[r²SCAN] W₂Mo₂STe₇ in Pm, -1% uniaxial strain along [100] (remark: doubtful): directionally averaged hole effective mass (harmonic mean) = 1.990 m_e
[r²SCAN] perovskite cadmium metastannate, +0.75% uniaxial strain along [010]: directionally averaged hole effective mass (harmonic mean) = 1.987 m_e, strain energy = 0.397 meV per atom, σ_uniaxial (tensile > 0) = 1.655 GPa
[GGA-PBEsol] FeIr₃Ni₂Si₃ in P3m1: mean atomic volume = 14 A^3/atom
[PBE0] wurtzite GaAs in P63mc: computed E_g (direct) = 1.435 eV [measured: GaAs (zincblende, F-43m): band gap = 1.42 eV (297 K, earlier measurement quoted from literature)]
[GGA-PBE] ZrTiGe₂ in Pmma, +2% biaxial strain in the (001) plane: mean atomic volume = 18 A^3/atom
[GGA-PBEsol] AlBN₂ in P3m1, at 20 GPa: CBM effective mass = 0.63 m_e
[GGA-PBEsol] MoWO₆ in Amm2, +1.6% biaxial strain in the (001) plane, other dimensions held: strain energy = 8.025 meV per atom, avg. in-plane stress (+ = tension) = 5.579 GPa
[PBE+D4] NaTl in Fd-3m, +3% biaxial strain in the (110) plane, other dimensions held: mean density of states in a window of roughly ±0.2 eV centred on E_F = 0.446 states/eV per atom, avg. Fermi velocity v_F = 6.548 10⁵ m/s, strain energy = 6.841 meV per atom, avg. in-plane stress (+ = tension) = 1.183 GPa
[GGA-PBE] Ba₃SrNb₂O₉ in P6₃/mmc, at 2 GPa: dilatation ΔV/V = -2.319 %
[MACE-MPA-0 (machine-learned potential)] hcp elemental rubidium: C44 = 0.72 GPa
[HSE] SnPbO₃ in Amm2: computed E_g (direct) = 4.606 eV [measured: SnPbO3 (Fd-3m): band gap = 2.8 eV (powder, UV-vis diffuse reflectance)]
[GGA-PBEsol] Ag₂ZnC₄N₄S₄ in C2/c, -1.5% uniaxial strain along [100]: cell length a = 19.18 Å, lattice constant b = 7.853 Å, unit cell dimension c = 8.019 Å, D_calc = 2.835 g/cm³, average nearest-neighbor distance = 1.526 Å, shortest C nearest-neighbour distance = 1.175 Å